DFT results

Task: estimate the PBEsol result for tetragonal CeSeBr (P4/nmm).
Answer: maximum site-projected spin moment 0.894 μB

Measurements on CsMnBr3 (P63/mmc) find an ordered moment of 3.3 μB (for Mn, neutron diffraction).
Q: What does r2SCAN give for CsMnBr3 (P63/mmc) (remark: not the ground state)?
A: The maximum site-projected spin moment is 4.599 μB.